Li2MnF5 (C2/c): calculated and measured properties

Curie-Weiss temperature
- calculated, r²SCAN+U: -31 K
- expt.: -66 K (powder, magnetic susceptibility)

Volume
- calculated, r2SCAN: 10.46 Å³/atom
- calculated, PBE: 11.16 Å³/atom
- calculated, PBE+U: 11.09 Å³/atom
- calculated, r²SCAN+rVV10: 10.27 Å³/atom
- calculated, r²SCAN+U: 10.48 Å³/atom
- expt.: 10.62 Å³/atom (diffraction)